Computed values

vdW-DF2 run on Mg2AgF5 (Cmcm) finished: atomic volume = 13 Å3/atom
HSE06 run on Rb2LaReN4 (No. 82) finished: atomic volume = 22 Å3/atom
vdW-DF3-opt2 run on ZrSe2 (No. 166) finished: atomic volume = 26 Å3/atom
PET-MAD-S 1.6 (machine-learned potential) run on scheelite-type BaWO4 (No. 88) finished: atomic volume = 17 Å3/atom
HSE06 run on LaYO3 (No. 148), at 3 gigapascals finished: atomic volume = 16 Å3/atom
TM run on YPtP (No. 187) finished: atomic volume = 19 Å3/atom
r²SCAN run on V (No. 229), +1.5% [111] uniaxial strain finished: atomic volume = 13 Å3/atom; vs lab value: unstrained V (Im-3m): volume 13.85 Å³/atom (diffraction)
r²SCAN run on Ti2Zr2CN3 (No. 166) finished: atomic volume = 11 Å3/atom
LDA run on D022 NbAl3 (I4/mmm), -1% biaxial strain in the (110) plane finished: atomic volume = 15 Å3/atom
PET-MAD-S 1.6 (machine-learned potential) run on ordered In0.4Ga0.6N (No. 160), +1% [11-20] uniaxial strain finished: atomic volume = 13 Å3/atom
HSE06 run on Li2ZnSiSe2Te2 (No. 5) finished: atomic volume = 25 Å3/atom
PBEsol run on Ti2CrIr2CuGa2 (No. 115), +1.5% [100] uniaxial strain finished: atomic volume = 14 Å3/atom
optPBE-vdW run on AuSb (No. 11) finished: atomic volume = 24 Å3/atom
LDA run on Ag2IrCl6 (No. 148) finished: atomic volume = 20 Å3/atom
rev-vdW-DF2 run on ordered Hf0.5Ti0.5MoSi4 (No. 3) finished: atomic volume = 14 Å3/atom
r²SCAN run on Ta3Zr2CN4 (No. 156) finished: atomic volume = 11 Å3/atom